Computed values

PBEsol predicts that a sheet of zirconium tin sulfide ZrSnS4 (ε_biax = +0.5% in plane) has an average nearest-neighbor distance of 2.550 Å, a thickness excluding van der Waals radii of 2.909 Å, a shortest Zr–neighbor distance in the first coordination shell of 2.547 Å and a longest Zr–X distance (X = first-shell neighbor) of 2.610 Å.
r²SCAN gives B2 GaCo [Pm-3m] (-4.5% biaxial strain parallel to (001), zero out-of-plane strain) an average nearest-neighbor distance of 2.390 Å, a shortest Co–neighbor distance in the first coordination shell of 2.390 Å and a longest Co–X distance (X = first-shell neighbor) of 2.390 Å.
PBEsol predicts that the yttrium scandium aluminum nitride YSc3Al3N7 [R3m] (+3.6% biaxial strain parallel to (0001), zero out-of-plane strain) has an average nearest-neighbor distance of 2.214 Å, a shortest Al–neighbor distance in the first coordination shell of 2.163 Å and a longest Al–X distance (X = first-shell neighbor) of 2.189 Å.
PBEsol gives a sheet of molybdenum niobium telluride MoNbTe4 an average nearest-neighbor distance of 2.722 Å, a thickness excluding van der Waals radii of 3.817 Å, a cell parameter a of 3.523 Å, a lattice parameter b of 6.086 Å and an average distance from the Nb site to its 8 nearest neighbors of 2.919 Å.
PBE gives the indium gallium nitride InGa2N3 [Cm] (+2% biaxial strain parallel to (100), zero out-of-plane strain) an average nearest-neighbor distance of 2.026 Å, a shortest N–neighbor distance in the first coordination shell of 1.976 Å and a longest N–X distance (X = first-shell neighbor) of 2.241 Å.
PBEsol gives Ga2NP [R-3m] (constrained to the Al2NP lattice) an average nearest-neighbor distance of 2.221 Å and an average distance from the Ga site to its 6 nearest neighbors of 2.288 Å.
PBE gives a sheet of niobium selenide NbSe2 (ε_biax = +1.2% in plane) an average nearest-neighbor distance of 2.625 Å, a thickness excluding van der Waals radii of 3.330 Å, a shortest Nb–neighbor distance in the first coordination shell of 2.625 Å and a longest Nb–X distance (X = first-shell neighbor) of 2.625 Å.
PBEsol predicts that the hafnium zirconium niobium oxide HfZr2NbO8 [P-4m2] (uniaxial [100] strain of +3%, laterally clamped) has an average nearest-neighbor distance of 2.070 Å, a shortest Nb–neighbor distance in the first coordination shell of 2.039 Å and a longest Nb–X distance (X = first-shell neighbor) of 2.072 Å.
r²SCAN gives the yttrium lutetium scandium oxide YLu2ScO6 [R3] (+1% biaxial strain parallel to (11-20), zero out-of-plane strain) an average nearest-neighbor distance of 2.165 Å, a shortest Y–neighbor distance in the first coordination shell of 2.198 Å and a longest Y–X distance (X = first-shell neighbor) of 2.423 Å.
PBE predicts that the calcium gallium vanadium oxide Ca2GaVO6 [P21/c] (constrained to the Ca2InVO6 lattice) has an average nearest-neighbor distance of 2.007 Å and an average distance from the Ga site to its 4 nearest neighbors of 2.003 Å.
PBEsol gives a sheet of hafnium vanadium telluride HfVTe4 an average nearest-neighbor distance of 2.745 Å, a thickness excluding van der Waals radii of 3.616 Å, a cell parameter a of 3.722 Å, a lattice parameter b of 6.402 Å and an average distance from the Te site to its 3 nearest neighbors of 2.778 Å.
PBEsol gives a sheet of MoSeTe (ε_biax = +1% in plane) an average nearest-neighbor distance of 2.593 Å, a thickness excluding van der Waals radii of 3.448 Å, a shortest Te–neighbor distance in the first coordination shell of 2.702 Å and a longest Te–X distance (X = first-shell neighbor) of 2.702 Å.
PBEsol gives VGeSi [F222] (constrained to the TiGeSi lattice) an average nearest-neighbor distance of 2.570 Å and an average distance from the V site to its 10 nearest neighbors of 2.711 Å.
PBE predicts that Co3PtSiGe [Pm] (on the lattice of Co3NiSiGe) has an average nearest-neighbor distance of 2.308 Å and an average distance from the Pt site to its 13 nearest neighbors of 2.599 Å.
r²SCAN gives gamma-AlTi [P4/mmm] (constrained to the TiGa lattice) an average nearest-neighbor distance of 2.793 Å and an average distance from the Al site to its 12 nearest neighbors of 2.795 Å.
PBE gives the Zr-V-Mn compound ZrVMn [Imma] (uniaxial [010] strain of +1.5%, laterally clamped) an average nearest-neighbor distance of 2.659 Å, a shortest Mn–neighbor distance in the first coordination shell of 2.530 Å and a longest Mn–X distance (X = first-shell neighbor) of 2.538 Å.
PBE gives the silver lead oxide Ag5Pb2O6 [P-31m] (uniaxial [0001] strain of -3.6%, laterally clamped) an average nearest-neighbor distance of 2.149 Å, a shortest Ag–neighbor distance in the first coordination shell of 2.093 Å and a longest Ag–X distance (X = first-shell neighbor) of 2.288 Å.
PBE+D3(BJ) predicts that the platinum tin telluride Pt2SnTe6 [P-3m1] (uniaxial [1-100] strain of -3%, laterally clamped) has an average nearest-neighbor distance of 2.769 Å, a shortest Sn–neighbor distance in the first coordination shell of 2.950 Å and a longest Sn–X distance (X = first-shell neighbor) of 2.989 Å.
PBE predicts that B-Ta2O5 (remark: doubtful) has an average nearest-neighbor distance of 1.910 Å and a cell parameter a of 12.95 Å. Experimentally, Ta2O5 (C2/c) has a = 12.785, b = 4.854, c = 5.528 Å (X-ray powder diffraction, on the paper's own axes).
PBEsol gives the Co-Ag-Cu compound Co2AgCu2 [C2/m] (uniaxial [001] strain of +2%, laterally clamped) an average nearest-neighbor distance of 2.497 Å, a shortest Co–neighbor distance in the first coordination shell of 2.469 Å and a longest Co–X distance (X = first-shell neighbor) of 2.918 Å.
PBE predicts that a sheet of VSeTe (ε_biax = +1% in plane) has an average nearest-neighbor distance of 2.582 Å, a thickness excluding van der Waals radii of 3.506 Å, a shortest V–neighbor distance in the first coordination shell of 2.510 Å and a longest V–X distance (X = first-shell neighbor) of 2.729 Å.
PBEsol predicts that GeSiN2O [Cm] (+2% biaxial strain parallel to (001), zero out-of-plane strain) has an average nearest-neighbor distance of 1.724 Å, a shortest N–neighbor distance in the first coordination shell of 1.725 Å and a longest N–X distance (X = first-shell neighbor) of 1.846 Å.
PBE gives Ge3SSeTe [Cm] (shear strain of +2.25% between the [010] and [001] directions) an average nearest-neighbor distance of 2.615 Å, a shortest S–neighbor distance in the first coordination shell of 2.503 Å and a longest S–X distance (X = first-shell neighbor) of 2.604 Å.
PBE predicts that the gadolinium copper antimonide GdCuSb2 [P4/nmm] (-1.5% biaxial strain parallel to (100), zero out-of-plane strain) has an average nearest-neighbor distance of 2.879 Å, a shortest Gd–neighbor distance in the first coordination shell of 3.162 Å and a longest Gd–X distance (X = first-shell neighbor) of 3.276 Å.
r²SCAN predicts that Sn2GeSi [P-4m2] (+1% uniaxial strain along [110], other dimensions held) has an average nearest-neighbor distance of 2.629 Å, a shortest Si–neighbor distance in the first coordination shell of 2.621 Å and a longest Si–X distance (X = first-shell neighbor) of 2.621 Å.
r²SCAN gives the strontium zinc nitride SrZn2N2 [P2/m] (uniaxial [100] strain of +1.6%, laterally clamped) an average nearest-neighbor distance of 2.100 Å, a shortest Sr–neighbor distance in the first coordination shell of 2.678 Å and a longest Sr–X distance (X = first-shell neighbor) of 3.456 Å.
PBEsol gives the Ru-Ir compound RuIr [P4/mmm] (constrained to the NbIr lattice) an average nearest-neighbor distance of 2.785 Å and an average distance from the Ru site to its 12 nearest neighbors of 2.803 Å.
PBEsol gives a sheet of BiSbSeTe2 (ε_biax = +4% in plane) an average nearest-neighbor distance of 3.030 Å, a thickness excluding van der Waals radii of 6.809 Å, a shortest Bi–neighbor distance in the first coordination shell of 3.052 Å and a longest Bi–X distance (X = first-shell neighbor) of 3.088 Å.
PBEsol gives ordered Mg0.5Cd0.5WO3 [Pmn21] (-3.6% biaxial strain parallel to (010), zero out-of-plane strain) an average nearest-neighbor distance of 1.978 Å, a shortest Mg–neighbor distance in the first coordination shell of 1.896 Å and a longest Mg–X distance (X = first-shell neighbor) of 2.334 Å.
LDA predicts that NbO2 [P42/mnm] (on the lattice of RuO2) has an average nearest-neighbor distance of 1.906 Å and an average distance from the Nb site to its 6 nearest neighbors of 1.945 Å.
PBEsol gives the Ti-Mo-Pt-Co compound TiMoPt3Co3 [P-4m2] (constrained to the TiMoRu3Co3 lattice) an average nearest-neighbor distance of 2.562 Å and an average distance from the Pt site to its 12 nearest neighbors of 2.611 Å.
PBEsol gives ordered PbZr0.5Ti0.5O3 [I4/m] (+3% biaxial strain parallel to (001), zero out-of-plane strain) an average nearest-neighbor distance of 2.146 Å, a shortest Pb–neighbor distance in the first coordination shell of 2.700 Å and a longest Pb–X distance (X = first-shell neighbor) of 3.095 Å.